Computed values

[PBEsol] Ni5SiAs in P4/mmm, -1% uniaxial strain parallel to [001]: calculated band gap = 0.00 eV
[r²SCAN] NiPtCu8 in P4/m, +1.6% biaxial strain in the (001) plane: volume = 11.9 Å³/atom
[LDA] NiAs-type PtSn in P63/mmc: volume = 19.7 Å³/atom [experimental value: volume 19.81 Å³/atom (diffraction)]
[LDA] LiCaIrH6 in F-43m: elastic constant C44 = 30.85 GPa, Poisson's ratio (Hill average) = 0.252, longitudinal speed of sound in a polycrystal = 4.362 km/s, transverse speed of sound in a polycrystal = 2.513 km/s, elastic Debye temperature = 400.7 K
[LDA] RbSrMg4 in F-43m: formation energy = 0.05 eV/atom
[PBEsol] ordered Sr0.5Ca0.5AuAs in Imm2: elastic Debye temperature = 236.2 K
[PBEsol] ordered Cd0.4Zn0.6Se in Imm2 (remark: without LO-TO splitting): highest zone-center phonon = 222 cm-1
[r2SCAN-L] Mo3Cu2Al in P4/mmm: volume = 14.3 Å³/atom
[r²SCAN] CaZn3Au4 in P4/mmm: formation energy = -0.34 eV/atom
[PBEsol] alpha-Zr in P63/mmc, +1.5% shear strain between [11-20] and [0001]: calculated band gap = 0.00 eV [experimental value: unstrained Zr (P63/mmc): band gap 0 eV (a metal, no gap)]
[r2SCAN+D3(BJ)] Y2ZrN3 in P-3m1, at 4 GPa: volume = 13.2 Å³/atom
[MS1] Al2GaBAs4 in Pmm2: formation energy = -0.30 eV/atom
[PET-MAD-S 1.6 (machine-learned potential)] SbGaPAs in R3m (remark: without LO-TO splitting): highest zone-center phonon = 387 cm-1
[HSE06] PbP in R3m: calculated band gap = 0.00 eV
[SevenNet-0 (machine-learned potential)] NiZnSi in Pmmm: shear modulus (Hill average) = 29.81 GPa, Young's modulus (Hill average) = 82.47 GPa, Poisson's ratio (Hill average) = 0.383, longitudinal speed of sound in a polycrystal = 5.149 km/s, transverse speed of sound in a polycrystal = 2.239 km/s, elastic Debye temperature = 311.2 K
[rMS-RPBEl] TiPtHg in P4/nmm: density of states within about 0.2 eV of the Fermi level = 0.800 states/eV per atom
[PET-OMAD-S (machine-learned potential)] CdHg3STe3 in Amm2, +1.6% biaxial strain in the (001) plane, other dimensions held (remark: without LO-TO splitting): highest zone-center phonon = 208 cm-1
[r²SCAN] ordered BaMg0.5Cd0.5ZnSe3 in C2/m (remark: doubtful): hole mass (harmonic mean over directions) = 1.039 m_e
[r2SCAN+SOC] ScPtZn2 in Fm-3m: volume = 15.2 Å³/atom
[HSE06] TiMo7 in P4/mmm: volume = 15.4 Å³/atom
[HSE12s] Ca2AgCd in Fm-3m (remark: without LO-TO splitting): highest zone-center phonon = 181 cm-1
[PBEsol] YPt2Zn in P4/mmm: elastic constant C13 = 123.8 GPa, elastic constant C33 = 216.2 GPa, elastic constant C44 = 33.22 GPa, Drude plasma energy (mean over directions) = 5.791 eV, Drude plasma energy (in the basal plane) = 5.021 eV, Drude plasma energy (along c) = 7.084 eV
[r2SCAN+SOC] Ca2PtGaN in P4/mmm: calculated band gap = 0.00 eV
[PET-OMat-S (machine-learned potential)] Ga4Al2PSb5 in P3m1: elastic constant C44 = 24.44 GPa, Poisson's ratio (Hill average) = 0.253, Vickers hardness (empirical estimate) = 4.357 GPa, longitudinal speed of sound in a polycrystal = 4.292 km/s, transverse speed of sound in a polycrystal = 2.467 km/s, elastic Debye temperature = 267.4 K